Ag2ScF5 (silver scandium fluoride) (Immm), external pressure of 3 GPa | PET-OMAD-S (machine-learned potential) | volume per atom: 13.5 Å3/atom
Zr4Ta4Se3S (I4mm) | HSE06+D3(BJ) | volume per atom: 18.4 Å3/atom
Mn2CoSn3 (Cmmm) | DFT (LDA) | volume per atom: 17.0 Å3/atom
CsRb2I3 (cesium rubidium iodide) (P-3m1) | TM | volume per atom: 51.1 Å3/atom
BaGeTeO6 (P-6c2) | vdW-DF2 | volume per atom: 15.8 Å3/atom
intermetallic Mo3Sn (P4/mmm) | DFT-HSE06 | volume per atom: 16.4 Å3/atom
MgCdZnS3 (R3m) | DFT-HSE06 | volume per atom: 22.7 Å3/atom
YScInN3 (I4mm), +1.6% biaxial strain in the (001) plane | DFT-PBEsol | volume per atom: 13.0 Å3/atom
AlBN2 (Pmc2_1), external pressure of 4 GPa | PET-OMat-S (machine-learned potential) | volume per atom: 8.1 Å3/atom
SnGeSe4 (P-42c) | PET-MAD-S 1.6 (machine-learned potential) | volume per atom: 29.3 Å3/atom
BaAuO2 (barium gold oxide) (P6_3/mmc) | DFT-HSE06 | volume per atom: 23.3 Å3/atom
aluminium nitride (P4_2/mnm) | DFT (LDA) | volume per atom: 10.7 Å3/atom; vs experimental value: AlN (P63mc): volume 10.43 Å³/atom (diffraction)
cobalt disilicide (I4/mcm) | DFT-r2SCAN | volume per atom: 11.8 Å3/atom; vs experimental value: CoSi2 (Fm-3m): volume 12.87 Å³/atom (diffraction)
BiAsS3 (Pmn2_1) | vdW-DF2 | volume per atom: 27.7 Å3/atom
Y2ScZn3 (P4/mmm) | DFT-r2SCAN | volume per atom: 21.2 Å3/atom
Cs2FeF5 (cesium iron fluoride) (P4/mmm) | DFT-PBEsol | volume per atom: 21.4 Å3/atom
Cr2AlB (chromium aluminum boride) (P6_3/mmc), -0.8% uniaxial deformation along [11-20] | DFT (LDA) | volume per atom: 10.8 Å3/atom
MoWS2Se2 (Cm) | r2SCAN+rVV10 | volume per atom: 19.4 Å3/atom
aluminium monoxycarbide (I-42d) | DFT-PBEsol | volume per atom: 11.2 Å3/atom
intermetallic Sc3Os2Au (P4/mmm) | r2SCAN+SOC | volume per atom: 17.3 Å3/atom
SnGeAs2 (I-42d) | PET-OMAD-S (machine-learned potential) (remark: doubtful: it relaxed to a cell whose proportions differ from the given one's by over 8%) | volume per atom: 25.1 Å3/atom
W2Mo2GeSi7 (P4mm) | SOGGA11 | volume per atom: 14.0 Å3/atom
AgAl (P4mm) | DFT-r2SCAN | volume per atom: 16.5 Å3/atom; vs experimental value: AgAl (R-3m): volume 17.18 Å³/atom (diffraction)
BeCd2ZnTe4 (beryllium cadmium zinc telluride) (R3m), biaxial ε∥ = +3%, (0001) plane | DFT-PBEsol | volume per atom: 30.6 Å3/atom